Computed values

Task: estimate the MACE-MPA-0 (machine-learned potential) result for a 2D form of CrI3.
Answer: lowest optical phonon at the zone centre (negative if imaginary) 50.40 cm⁻¹

Task: estimate the r²SCAN+rVV10 result for ordered Sn1.5Ge0.5C [P3m1] (at a pressure of 2 GPa).
Answer: volume 19 Å³ per atom

Task: estimate the DFT (LDA) result for PdAuSn8 [C222] (+3.38% shear strain between [001] and [100]) (remark: doubtful).
Answer: density of states within about 0.2 eV of the Fermi level 0.445 states/eV per atom

Q: What does WC give for Ru3AuAlB7 [Pm] (-2% biaxial strain in the (001) plane)?
A: The density of states within about 0.4 eV of the Fermi level is 0.248 states/eV per atom.

Q: What does DFT-PBE give for hexagonal Gd2O2S [P-3m1]?
A: The density is 7.247 g/cm³, the mean distance to the nearest neighbour is 2.434 Å, the lattice constant a is 3.869 Å, the lattice constant c is 6.691 Å and the mean distance from the Gd site to its 4 nearest neighbours is 2.317 Å.
In the lab, it shows a density of 7.3 g/cm³ (Tb-activated phosphor) and a = 3.85, c = 6.668 Å (La2O3 type).

Q: What does DFT-PBEsol give for tiemannite (HgSe) (remark: without LO-TO splitting)?
A: The top optical phonon is 128 cm⁻¹.
Experiment gives HgSe (F-43m) a highest zone-centre phonon of 133 cm⁻¹ (90 K, Raman scattering).

Q: What does DFT-PBE give for SnGeTe2 [R-3m]?
A: The density is 6.229 g/cm³, the mean distance to the nearest neighbour is 3.063 Å, the lattice constant a is 4.376 Å, the lattice constant c is 21.53 Å and the mean distance from the Te site to its 6 nearest neighbours is 3.101 Å.

Q: What does PBE0@PBE give for a 2D form of GaS?
A: The computed smallest direct gap is 4.144 eV.

Task: estimate the revPBE+D3(BJ) result for ZnGeN2 [Pna2_1] (fixed ZnSiN2 cell).
Answer: computed band gap 2.7 eV
Experimentally, ZnGeN2 (Pna21) has a band gap of 3.4 eV (vapor-liquid-solid grown, photoluminescence).

Task: estimate the GLLB-SC result for orthorhombic BaBr2.
Answer: computed band gap 7.8 eV

Q: What does MACE-MPA-0 (machine-learned potential) give for fluorite-type PtSn2?
A: The volume is 24 Å³ per atom.
In experiments on PtSn2 (Fm-3m), the volume is 22.19 Å³/atom (diffraction).

Q: What does DFT-r2SCAN give for CaS [Fm-3m] (fixed CaSe cell)?
A: The static permittivity is 15.
Measurements on unstrained CaS (Fm-3m) find a static permittivity of 9.3.